{"compound": "Ho₅S₇", "space_group": "C2/m", "method": "PBEsol", "remark": "4f levels left out", "calculated E_gap [eV]": 0.00}
{"compound": "NaYO₂", "space_group": "C2/c", "method": "HSE06", "calculated E_gap [eV]": 5.99}
{"compound": "Cd₂SiS₄", "space_group": "I-4", "method": "HSE06", "calculated E_gap [eV]": 3.16}
{"compound": "YRhGe₂", "space_group": "Immm", "method": "r2SCAN", "calculated E_gap [eV]": 0.00}
{"compound": "Ga2SnTe", "space_group": "I-42d", "system": "start: r²SCAN", "method": "GW (G0W0@r2SCAN)", "calculated E_gap [eV]": 0.52}
{"compound": "HfGeS3", "space_group": "Pnma", "method": "HSE06", "calculated E_gap [eV]": 1.69}
{"compound": "BiRuO₅", "space_group": "P1", "method": "HSE06", "calculated E_gap [eV]": 1.13}
{"compound": "Y3CuGeSe7", "space_group": "P63", "method": "r2SCAN", "calculated E_gap [eV]": 1.48}
{"compound": "ZnMoO4", "space_group": "P2/c", "method": "DD-r2SCANH with spin-orbit coupling", "calculated E_gap [eV]": 3.99, "measured": "band gap 3.17 eV (powder, diffuse reflectance)"}
{"compound": "γ-Ca₂SiO₄", "method": "HSE06", "calculated E_gap [eV]": 5.93}
{"compound": "Rb₅GdMo₄O₁₆", "space_group": "P2/m", "method": "r2SCAN+U", "calculated E_gap [eV]": 4.25}
{"compound": "RhAs2", "space_group": "P21/c", "method": "G0W0 with spin-orbit coupling", "calculated E_gap [eV]": 0.71, "measured": "optical gap 1.15 eV (powder, 298 K, diffuse reflectance)"}
{"compound": "BaAg₄Te₃", "space_group": "Cmcm", "method": "HSE06", "calculated E_gap [eV]": 0.86}
{"compound": "CuCd2", "space_group": "Fddd", "method": "r2SCAN", "calculated E_gap [eV]": 0.00}
{"compound": "Ba8ZrTi7O24", "space_group": "I4mm", "method": "r2SCANh", "calculated E_gap [eV]": 3.11}
{"compound": "ordered In₀.₇₅Al₀.₂₅Sb", "space_group": "P-43m", "method": "HSE06", "calculated E_gap [eV]": 0.85}
{"compound": "YAsP4", "space_group": "P21/m", "method": "HSE06", "calculated E_gap [eV]": 0.79}
{"compound": "TlCaZrF₇", "space_group": "Cmcm", "method": "r2SCAN", "calculated E_gap [eV]": 5.93}
{"compound": "Na₂W₂O₇", "space_group": "P-1", "method": "HSE06", "calculated E_gap [eV]": 4.90}
{"compound": "RaTiO₃", "space_group": "Amm2", "method": "DD-r2SCANH with spin-orbit coupling", "calculated E_gap [eV]": 4.80}
{"compound": "BaZnCl4", "space_group": "Pnna", "method": "r2SCANh", "calculated E_gap [eV]": 6.17}
{"compound": "ScIn₃S₆", "space_group": "I4₁/amd", "method": "DD-RSH-CAM with spin-orbit coupling", "calculated E_gap [eV]": 2.16}
{"compound": "Sr₂AsBr", "space_group": "R-3m", "method": "HSE06", "calculated E_gap [eV]": 2.06}
{"compound": "(C₅H₆N₅)₂Cl₂·H₂O", "space_group": "P2/c", "method": "DD-RSH-CAM", "calculated E_gap [eV]": 6.23}